Crystal	Symmetry	Case	Functional	Remark	Result	expt.
tetragonal perovskite barium titanate	-	-	MS2	doubtful	median photon energy hν for optical transitions 6.152 eV	-
rhombohedral FeCoPt6	R-3m, rhombohedral	2:2 superlattice	rVV10	-	density of states within about 0.4 eV of the Fermi energy 1.197 states/eV per atom; spin polarization around the Fermi energy -36.87 %; maximum atom-resolved spin moment 3.229 Bohr magnetons; E_MCA (positive: easy axis, negative: easy plane) -0.004 meV per atom; Ku -0.037 MJ/m³; orbital contribution to the magnetic moment of the most magnetic element 0.100 Bohr magnetons	-
tetragonal Nb2Fe	I4/mmm, tetragonal	-	LDA	-	formation enthalpy 0.0 eV per atom	-
tetragonal GdZr2Pd2	I4/mmm, tetragonal	-	r²SCAN	-	magnetic moment per atom 1.5 μ_B/atom	-
MgZnC3	P2/c	2 + 2 superlattice	HSE06	-	volume 12 Å3/atom	-
monoclinic MgSnSbAs	Cc, monoclinic	-	HSE06	-	formation enthalpy -0.3 eV per atom	-
orthorhombic In2Al2PNSb2	Pmm2, orthorhombic	1:1 superlattice	r²SCAN	-	density of states within about 0.4 eV of the Fermi energy 0.163 states/eV per atom	-
monoclinic RhPtAg	P2/m, monoclinic	1:1 superlattice	MACE-MPA-0 (machine-learned potential)	-	compression modulus 170 GPa	-
Fe6SiGe	Pm-3	1 + 1 superlattice	HSE06	doubtful	volume 12 Å3/atom	-
tetragonal ordered Rb0.5K0.5CuC2	P-4m2, tetragonal	1:1 superlattice	HSE06+BSE	-	Eb (lowest direct exciton) 0.946 eV; lowest bright exciton energy 2.471 eV; lowest photon energy hν with α ≥ 10 μm⁻¹ 2.439 eV	-
tetragonal KAu2As	I-42d, tetragonal	-	SCAN	doubtful: it includes the strain energy of another functional's geometry	formation enthalpy -0.4 eV per atom	-
tetragonal KNaTe	P4/nmm, tetragonal	-	HSE06+BSE	-	median photon energy hν for optical transitions 4.088 eV	-
tetragonal Nb2CoIrNi8	P-4m2, tetragonal	1:1 superlattice	PBEsol	-	volume 12 Å3/atom	-
trigonal LuScSe2	P-3m1, trigonal	4:4 superlattice	r²SCAN	doubtful: the k-mesh, or the interpolation on it, may be too coarse	density of states within about 0.4 eV of the Fermi energy 0.422 states/eV per atom	-
PbFCl-type NdSF	-	-	r²SCAN	-	magnetic moment per atom 1.0 μ_B/atom	-
monoclinic Ir3NiAu	P2/c, monoclinic	2:2 superlattice	PBEsol	doubtful	magnetic moment per atom 0.0 μ_B/atom	-
orthorhombic SrMg2AsP	Cmme, orthorhombic	2:2 superlattice	HSE06	-	avg. distance from As to its 4 NNs 2.646 Å	-
zinc-blende cadmium selenide	-	-	vdW-DF3-opt2	-	modulus of rigidity (Hill average) 13.99 GPa; polycrystalline Young's modulus (Hill) 38.31 GPa; elastic constant C11 59.01 GPa; elastic constant C12 43.36 GPa; elastic constant C44 20.64 GPa; Poisson's ratio (Hill) 0.369	CdSe (F-43m): Young's modulus 53 GPa (film, on GaSb (211)B substrate, nanoindentation); CdSe (P63mc): shear modulus 15.3 GPa, Poisson's ratio 0.37
NiAs-type scandium monotelluride	-	-	PBEsol	-	formation enthalpy -1.2 eV per atom	-
tetragonal LaYZn2As2O2	P4mm, tetragonal	1:1 superlattice	PBEsol	-	reciprocal of the direction-averaged inverse hole effective mass 0.305 mₑ; median photon energy hν for optical transitions 3.865 eV	-
MnCu4ZnAl2	P4/mmm	-	MS0	-	magnetic moment per atom 0.5 μ_B/atom	-
tetragonal Fe2CoGa4	I4/mmm, tetragonal	-	r²SCAN	-	volume 13 Å3/atom	-
orthorhombic ordered Zr0.5Ti0.5O2	Pmma, orthorhombic	2:2 superlattice	r²SCAN	-	volume 13 Å3/atom	-
tetragonal LuScSe4	P4mm, tetragonal	3:3 superlattice	PBEsol	-	density of states within about 0.4 eV of the Fermi energy 0.170 states/eV per atom	-
Mo4Co2CuNi	Pmm2	1 + 1 superlattice	PBEsol	-	formation enthalpy 0.0 eV per atom	-
orthorhombic ZrCoGe	Pnma, orthorhombic	-	r²SCAN	-	a-axis lattice constant 6.543 Å; lattice parameter b 3.923 Å; unit cell dimension c 7.173 Å; density 8.037 g/cm3; mean distance to the closest neighbouring atom 2.502 Å; avg. distance from Co to its 4 NNs 2.420 Å	-
monoclinic cobalt monosilicide (CoSi)	C2/m, monoclinic	-	SCAN+rVV10	-	density of states within about 0.4 eV of the Fermi energy 0.492 states/eV per atom	-
Zn2SeS	P-4m2	1 + 1 superlattice	Stillinger-Weber (force field)	-	volume 21 Å3/atom	-
W2IrCo	P4/mmm	-	PET-OMat-S (machine-learned potential)	-	compression modulus 291 GPa	-
monoclinic CoPdB2	P2_1/c, monoclinic	2:2 superlattice	PBEsol	-	θD from the mean sound velocity 508.9 K	-
chalcopyrite silver gallium sulfide	-	-	r²SCAN	-	volume 21 Å3/atom	volume 21.30 Å³/atom (diffraction)
MgCo2Zn3SnSi	P3m1	1 + 1 superlattice	r²SCAN	-	density of states within about 0.4 eV of the Fermi energy 0.392 states/eV per atom	-